rock salt thallium iodide, under biaxial strain of +1% in the (001) plane; LDA; mean electronic relative permittivity: 5.705; vs observed: unstrained TlI (Cmcm): electronic permittivity 7.7 (square of refractive index, labelled sodium D line)
Mg$_2$LaGe$_2$ in P$\bar{3}$m1, #164; PBEsol; density: 4.519 g/cm³; mean distance to the nearest neighbour: 2.798 Å; lattice constant a: 4.462 Å; lattice constant c: 7.092 Å; mean distance from the Mg site to its 4 nearest neighbours: 2.746 Å
SnSi2 in P3m1; PBE; volume: 25.3 Å³ per atom
MnTe in P63/mmc, at 2 GPa; HSE06; magnetic moment: 0.00 μB per atom
In2GaAlO6 in R3; PBE; volume: 11.1 Å³ per atom
AlPdLi$_2$ in F$\bar{4}$3m, #216; PBEsol; density: 4.399 g/cm³; mean distance to the nearest neighbour: 2.623 Å; lattice constant a: 6.059 Å; mean distance from the Pd site to its 8 nearest neighbours: 2.623 Å; vs observed: a = 6.033 Å (diffraction)
SnGeO$_4$ in Cmmm, #65, under biaxial strain of +2% in the (001) plane; SevenNet-l3i5 (machine-learned potential); volume: 11.5 Å³ per atom
Al$_3$P$_2$As in I$\bar{4}$m2, #119; LDA; bulk modulus: 85 GPa
Ag$_3$InO$_2$ in Cmme, #67, pressurized to 4 GPa; r2SCAN+D3(BJ); density of states within about 0.4 eV of the Fermi level: 0.154 states/eV per atom
PtSn2 in Fm-3m, on the lattice of PtAl2; PET-MAD-S 1.6 (machine-learned potential) (remark: without LO-TO splitting); highest zone-center phonon: 239 cm⁻¹
Zn$_2$HgCdS$_4$ in P3m1, #156, under biaxial strain of +2% in the (10$\bar{1}$0) plane; Stillinger-Weber (force field); lowest optical phonon at the zone centre (negative if imaginary): 34.80 cm⁻¹
Al$_4$NAs$_2$Sb in Pmm2, #25; AM05 (remark: doubtful: it includes the strain energy of another functional's geometry); formation energy: -0.30 eV per atom
Ti$_6$HfN$_7$ in I4/mmm, #139, under biaxial strain of +2% in the (001) plane; GFN1-xTB (tight binding); volume: 9.5 Å³ per atom
ZnN$_2$H$_4$Se in P2$_1$, #4; r2SCAN (remark: doubtful); hole mass (harmonic mean over directions): 0.561 m_e
Ga$_2$NiMnSc in P4/nmm, #129; PBE; lattice constant a: 3.804 Å; lattice constant c: 10.91 Å
Zn$_3$S$_2$Se in P3m1, #156; r2SCAN; electron effective mass: 0.17 electron masses
HfZrSn2Se8, sheet, on the lattice of HfZrSn2S8; HSE06; calculated band gap: 1.08 eV
MoWSe$_4$ in Pmmn, #59, -4.5% strain along the [001] axis, no transverse cell relaxation; PBE+D3(BJ); mean distance to the nearest neighbour: 2.498 Å; shortest distance from W to its first shell of neighbours: 2.499 Å; longest distance from W to its first shell of neighbours: 2.527 Å
Al$_5$PAs$_4$ in Cm, #8, lattice fixed to that of Ga$_5$PAs$_4$; PBEsol (remark: doubtful); electron effective mass: 0.31 electron masses
MnAuCs$_2$Cl$_6$ in P$\bar{3}$m1, #164; PET-OMat-S (machine-learned potential); volume: 30.5 Å³ per atom
TiCu3O4 in P2/m, at 3 GPa; r2SCAN; magnetic moment: 0.12 μB per atom
HfCo$_2$Si$_2$ in I4/mmm, #139, under biaxial strain of +0.8% in the (001) plane; PBE; volume: 13.5 Å³ per atom
TbAs in Fm-3m; PBEsol; lattice constant a: 5.759 Å; density: 8.130 g/cm³; mean distance to the nearest neighbour: 2.880 Å; shortest distance from As to its first shell of neighbours: 2.880 Å; longest distance from As to its first shell of neighbours: 2.880 Å; vs observed: a = 5.82 Å (NaCl structure)
In$_3$PSb$_2$ in Cmmm, #65; MACE-MPA-0 (machine-learned potential) (remark: doubtful: the cell's symmetry or starting geometry may have kept it from a lower structure); volume: 26.3 Å³ per atom